DFT results

| Formula | Symmetry | System | Method | Result | experiment |
|---|---|---|---|---|---|
| PdCuAuSn | Pmm2, No. 25 | biaxially strained by -3.6% in the (100) plane | r2SCAN | lattice constant a 4.714 Å; lattice constant b 5.774 Å; lattice constant c 4.678 Å; density 12.67 g/cm³; mean distance to the nearest neighbour 2.693 Å; shortest distance from Pd to its first shell of neighbours 2.690 Å | - |
| AuCu₃Ge₄ | P2/m, No. 10 | uniaxial strain ∥ [100]: +1.5% | PBEsol | lattice constant a 5.112 Å; lattice constant b 3.881 Å; lattice constant c 6.547 Å; density 8.670 g/cm³; mean distance to the nearest neighbour 2.493 Å; shortest distance from Ge to its first shell of neighbours 2.444 Å | - |
| GaAlO3 | P21 | +1.5% uniaxial strain along [100] | PBEsol | lattice constant a 5.699 Å; lattice constant b 4.999 Å; lattice constant c 5.676 Å; density 3.432 g/cm³; mean distance to the nearest neighbour 1.748 Å; shortest distance from O to its first shell of neighbours 1.699 Å | - |
| LiTl₂Bi₃Se₆ | C2/m, No. 12 | biaxially strained by -0.75% in the (010) plane | PBE | lattice constant a 14.62 Å; lattice constant b 4.287 Å; lattice constant c 12.28 Å; density 7.346 g/cm³; mean distance to the nearest neighbour 2.973 Å; shortest distance from Tl to its first shell of neighbours 3.189 Å | - |
| KLaHf₂Se₆ | P4/mmm, No. 123 | 8 GPa | PBE | lattice constant a 5.026 Å; lattice constant c 10.09 Å; density 6.573 g/cm³; mean distance to the nearest neighbour 2.708 Å; shortest distance from La to its first shell of neighbours 3.334 Å; longest distance from La to its first shell of neighbours 3.554 Å | - |
| Zr₃WRu₂Si₃ | Amm2, No. 38 | biaxially strained by +1% in the (100) plane | PBEsol | lattice constant a 3.459 Å; lattice constant b 11.90 Å; lattice constant c 6.980 Å; density 8.600 g/cm³; mean distance to the nearest neighbour 2.572 Å; shortest distance from Ru to its first shell of neighbours 2.420 Å | - |
| MoWS2Te2 | P-6m2 | +1.5% biaxial strain in the (0001) plane | PBE+D3(BJ) | lattice constant a 3.357 Å; lattice constant c 12.90 Å; density 7.898 g/cm³; mean distance to the nearest neighbour 2.576 Å; shortest distance from Te to its first shell of neighbours 2.695 Å; longest distance from Te to its first shell of neighbours 2.695 Å | - |
| orthorhombic ZnGeN₂ | - | - | PBEsol | lattice constant a 5.459 Å; lattice constant b 6.420 Å; lattice constant c 5.197 Å; density 6.054 g/cm³; mean distance to the nearest neighbour 1.906 Å; shortest distance from Ge to its first shell of neighbours 1.867 Å | a = 6.45, b = 5.462, c = 5.193 Å (ordered orthorhombic, wurtzite-derived, powder X-ray diffraction, on the paper's own axes) |